Calculated properties

At the GGA-PBEsol level, vanadium at the Zr position (8-fold site) in Zr3GeO8 (I-42m) (1 in 6) shows a lattice constant a of 4.980 Å, a lattice constant c of 10.19 Å, a mean distance from the doped site to its 8 nearest neighbours of 2.108 Å and a change in volume per atom of -3.169 %.
At the GGA-PBEsol level, a film, in (111) orientation, of ScIn3 (about 13 Å thick) shows a lattice constant a of 6.298 Å, a mean distance to the nearest neighbour of 3.072 Å and a height between the outermost atoms of 10.69 Å.
Experiment gives SrTaNO2 (I4/mcm) a = 5.702, c = 8.054 Å (tetragonal perovskite). According to GGA-PBEsol, perovskite SrTaNO2 (I4/mcm) has a lattice constant a of 5.595 Å, a lattice constant c of 8.201 Å, a density of 8.139 g/cm³, a mean distance to the nearest neighbour of 2.138 Å and a mean distance from Sr to its 8 nearest neighbours of 2.691 Å.
According to DFT-LDA, CdZn5S3Te3 (P3m1) has a lattice constant a of 4.033 Å and a lattice constant c of 20.09 Å.
At the r²SCAN level, InGaAl2N4 (P-42m) shows a lattice constant a of 4.557 Å and a lattice constant c of 4.554 Å.
At the PBE+D3(BJ) level, Sb at the Te position in Hf2SSe2Te (P3m1) (1 in 4) shows a lattice constant a of 3.582 Å, a lattice constant c of 12.81 Å, a mean distance from the doped site to its 3 nearest neighbours of 3.071 Å and a change in volume per atom of -1.415 %.
At the r²SCAN level, Sb at the Ge position (next to 3 Ge and 1 Si) in ordered Ge0.4Si0.6 (C2/m) (1 in 12) shows a lattice constant a of 6.807 Å, a lattice constant b of 3.920 Å, a lattice constant c of 16.18 Å, a mean distance from the doped site to its 4 nearest neighbours of 2.601 Å and a change in volume per atom of 1.466 %.
According to r²SCAN+D3(BJ), Bi at the Se position in TaWS2Se2 (P-6m2) (1 in 8) has a lattice constant a of 3.307 Å, a lattice constant c of 12.82 Å, a mean distance from the doped site to its 3 nearest neighbours of 2.916 Å and a change in volume per atom of 1.499 %.
At the GGA-PBEsol level, beta-lithium aluminium hydride shows a lattice constant a of 4.508 Å and a lattice constant c of 9.916 Å.
At the rev-vdW-DF2 level, Ge at the Mn position in manganese phosphorus trisulfide (C2/m) (1 in 6) shows a lattice constant a of 6.045 Å, a lattice constant b of 10.48 Å, a lattice constant c of 6.718 Å, a mean distance from the doped site to its 6 nearest neighbours of 2.708 Å and a change in volume per atom of 2.031 %.
At the r²SCAN level, F at the O position in SrPd3O4 (Pm-3n) (1 in 16) shows a lattice constant a of 5.877 Å, a mean distance from the doped site to its 3 nearest neighbours of 2.177 Å and a change in volume per atom of 1.292 %.
When SiO2 (P3121) is measured, a = 4.913, c = 5.404 Å (quartz (low, below 573 C)) and the density is 2.65 g/cm³ (α-quartz (low quartz)). At the GGA-PBE level, alpha-quartz SiO2 (P3121) shows a lattice constant a of 5.025 Å, a lattice constant c of 5.519 Å, a density of 2.480 g/cm³, a mean distance to the nearest neighbour of 1.636 Å and a shortest distance between two atoms of 1.636 Å.
At the r²SCAN level, Sb substituting for V (next to 6 N) in RuVCN (P3m1) (1 in 8) shows a lattice constant a of 2.852 Å, a lattice constant c of 10.92 Å, a mean distance from the doped site to its 6 nearest neighbours of 2.167 Å and a change in volume per atom of 3.309 %.
According to GGA-PBE, ordered Ge0.2Si0.8C (I-4m2) has a lattice constant a of 3.136 Å and a lattice constant c of 22.16 Å.
When ZrAl3 (I4/mmm) is measured, a = 4.006, c = 17.284 Å (diffraction). According to GGA-PBEsol, tetragonal zirconium trialuminide has a lattice constant a of 3.987 Å and a lattice constant c of 17.18 Å.
In the lab, HfSiO4 (hafnon, zircon type, I41/amd) shows a density of 6.976 g/cm³ (from X-ray cell). According to GGA-PBE, hafnium silicate (F-43m) has a lattice constant a of 8.244 Å, a density of 3.207 g/cm³, a mean distance to the nearest neighbour of 1.684 Å and a shortest distance between two atoms of 1.633 Å.